Fe2VSn [Fm-3m, No. 225] was studied in PBEsol, where its lattice parameter a equals 5.926 angstrom. In experiments on it, a = 5.959 Å (diffraction).

Within r2SCANh, D03 Fe3Ga [Fm-3m] is found to have a lattice parameter a of 5.856 angstrom. In the lab, it shows a = 5.812 Å.

Within vdW-DF2, MnAl2O4 spinel [Fd-3m] is found to have a lattice parameter a of 8.365 angstrom. Experiment gives it a = 8.258 Å (galaxite, spinel, 298 K, X-ray diffraction).

Within PBE, NaCl-type YbSe is found to have a lattice parameter a of 5.850 angstrom. Experimentally, it has a = 5.932 Å (NaCl type, 298 K).

hexagonal perovskite Ba5Nb4O15 was studied in revPBE+D3, where its lattice parameter a equals 5.811 angstrom and its c equals 11.811 angstrom. Measurements on it find a = 5.788, c = 11.778 Å (5H).

orthorhombic CrAs was studied in RPBE, where its lattice parameter a equals 5.679 angstrom, its lattice constant b equals 3.696 angstrom and its c equals 6.251 angstrom. Measurements on it find a = 5.652, b = 3.469, c = 6.208 Å (powder X-ray diffraction, on the paper's own axes).

Within vdW-DF2, CrCl3 [C2/m] is found to have a lattice parameter a of 6.153 angstrom, a lattice constant b of 10.647 angstrom, a c of 6.234 angstrom and a ∠(a, c) of 108.70 degrees. In the lab, CrCl3 (C2/m) shows a = 5.967, b = 10.332, c = 6.131 Å (single crystal, 293 K, single-crystal X-ray diffraction, on the paper's own axes).

In2BP3O12 [P63/m] was studied in PBE+D3, where its lattice parameter a equals 8.226 angstrom and its c equals 7.845 angstrom. Experiment gives it a = 8.17, c = 7.737 Å (293 K, diffraction).

Bi12TiO20 [I23] was studied in r2SCAN+D3, where its lattice parameter a equals 10.150 angstrom. When it is measured, a = 10.176 Å (γ, bcc sillenite).

ErSi2 [P6/mmm, No. 191] was studied in PBEsol, where its lattice parameter a equals 4.057 angstrom and its c equals 3.806 angstrom. In experiments on it, a = 3.78 Å (hexagonal).

Within r2SCAN+rVV10, LaRu4P12 [Im-3] is found to have a lattice parameter a of 8.068 angstrom. Measurements on it find a = 8.06 Å (filled skutterudite, high-pressure synthesis).

Within MS2, rhombohedral perovskite CsGeCl3 is found to have a lattice parameter a of 7.697 angstrom and a c of 9.459 angstrom.

K2Sn2S5 [C2/c] was studied in BEEF-vdW, where its lattice parameter a equals 11.295 angstrom, its lattice constant b equals 7.962 angstrom, its c equals 11.840 angstrom and its ∠(a, c) equals 108.33 degrees.

alpha-NiS was studied in rev-vdW-DF2, where its lattice parameter a equals 3.437 angstrom and its c equals 5.168 angstrom. In experiments on it, a = 9.62 Å (β, hexagonal).

Within r2SCAN+rVV10, WOCl4 [I4, No. 79] is found to have a lattice parameter a of 8.429 angstrom and a c of 3.901 angstrom. In the lab, WOCl4 (I4) shows a = 8.48, c = 3.99 Å.

LuSi [Cmcm, No. 63] was studied in B3LYP, where its lattice parameter a equals 4.193 angstrom, its lattice constant b equals 10.368 angstrom and its c equals 3.794 angstrom. Measurements on it find a = 4.15, c = 3.75 Å (on the paper's own axes).